Calculated properties

When BaCdSbF (P4/nmm) is calculated with HSE06@PBE, the calculated energy band gap is 0.8 eV.
When tetragonal NaMgAs (P4/nmm) is calculated with rev-vdW-DF2, the calculated energy band gap is 1.0 eV.
We ran GGA-PBEsol on Sn5CGe4 (Imm2) and found that its calculated energy band gap is 0.0 eV.
When monoclinic Pb2Si4C5Ge (Cm) is calculated with RPBE, the calculated energy band gap is 0.0 eV.
In experiments on CrCl3 (C2/m), the band gap is 2.68 eV (film, 1 layer, 4.3 K, scanning tunnelling spectroscopy). We ran HSE03 on a two-dimensional (2D) nanosheet of monoclinic CrCl3 (chromium(III) chloride) (C2/m) (2-layer-thick film) and found that its calculated energy band gap is 3.6 eV.
When NaCu4SO3 (P3m1) is calculated with GGA-PBE, the calculated energy band gap is 0.0 eV.
We ran revPBE+D3(BJ) on a thin film exposing the (010) face of Ba2AlAs (approximately 8 Å thick, indexed in the unit cell of the ordered structure) and found that its calculated energy band gap is 0.0 eV.
When tetragonal GaBP2 (P-4m2) is calculated with GGA-PBE, the calculated energy band gap is 0.3 eV.
We ran HSEsol on the (10-10) surface of Mg2CdO3 (P-3m1) (10.6 Å film) and found that its calculated energy band gap is 0.4 eV.
We ran optB88-vdW on a two-dimensional (2D) nanosheet of trigonal Ga2SeS (P3m1) (3-layer-thick film) and found that its calculated energy band gap is 1.6 eV.
When tetragonal HfZr2N4 (I-42d) is calculated with GGA-PBE, the calculated energy band gap is 1.5 eV.
We ran HSE on orthorhombic Cu2CdSnTe4 (Fmm2) and found that its calculated energy band gap is 0.6 eV.
When a sheet of AlB5N6 (Cm) (2 layers) is calculated with rev-vdW-DF2, the calculated energy band gap is 2.7 eV.
We ran GGA-PBEsol on a (110)-oriented pyrite-type zinc diselenide surface (6.6 Å thick layer) and found that its calculated energy band gap is 0.8 eV.
We ran HSE06@PBE on monoclinic Ga3Al4PAs6 (Cm) and found that its calculated energy band gap is 1.9 eV.
When monoclinic Ge2TeSe (Pm) is calculated with GGA-PBEsol (remark: doubtful: the gap is so narrow that the bands may be crossed or inverted), the calculated energy band gap is 0.1 eV.